Within DFT (r2SCAN), NiPd2Te2 [P-4m2] is found to have a rigidity modulus of 12 GPa and an elastic modulus of 35 GPa.
hexagonal YNi₄Zn [P-6m2, no. 187] was studied in DFT (r2SCAN), where its bulk modulus B equals 151 GPa.
Within r²SCAN+U, orthorhombic K₂VBr₄ [Cmmm, no. 65] (remark: the magnetic order is undecided) is found to have a net spin moment of 0.43 μB/atom.
Within hybrid DFT (HSE06), columbite-type stannic oxide is found to have an average volume per atom of 11.8 Å3/atom. As measured, SnO2 (P42/mnm) has a volume of 11.92 Å³/atom (diffraction).
Within r²SCAN+rVV10, orthorhombic BaMgTe₂ [Pnma, no. 62] is found to have a density ρ of 4.77 g cm⁻³, an energy above the lowest-energy combination of other phases of 29 meV per atom and a cohesive energy of 3.81 eV/atom.
tetragonal ScZrNi [P4/mbm, no. 127] was studied in DFT-PBE, where its ΔH_f equals -0.30 eV/atom.
Within DFT-PBEsol, Lu2NpSc2Pt5 [Cmcm] is found to have a density ρ of 14.03 g cm⁻³ and a DOS at E_F of 1.28 per eV per atom.
hexagonal ReNi [P-6m2, no. 187] was studied in DFT-PBE, where its rigidity modulus equals 115 GPa and its elastic modulus equals 305 GPa.
rhombohedral Ga₃O₃N [R-3m, no. 166] was studied in r²SCANh, where its average volume per atom equals 10.1 Å3/atom.
Within DFT (r2SCAN), hexagonal Na₆ZnS₄ [P6₃mc, no. 186] is found to have a ΔH_f of -1.25 eV/atom.
Within r²SCAN+U, monoclinic Ca₂VReO₆ [P2₁/c, no. 14] is found to have a ΔH_f of -2.69 eV/atom.
Within DFT (r2SCAN), hexagonal ZrBeZn [P6₃mc, no. 186] is found to have a rigidity modulus of 90 GPa and an elastic modulus of 217 GPa.
Ca2Fe3O8 [P1] was studied in r²SCAN+U, where its net spin moment equals 0.00 μB/atom.
Within r²SCAN+U, orthorhombic LaCdFe₂O₆ [Pmc2₁, no. 26] is found to have a density ρ of 6.65 g cm⁻³, an energy above the lowest-energy combination of other phases of 42 meV per atom and a DOS at E_F of 0.14 per eV per atom.
Within DFT-PBE, rhombohedral HoZnPO [R-3m, no. 166] is found to have an average volume per atom of 16.5 Å3/atom.
cubic YNi₃Be [Pm-3m, no. 221] was studied in DFT (r2SCAN), where its average volume per atom equals 13.4 Å3/atom.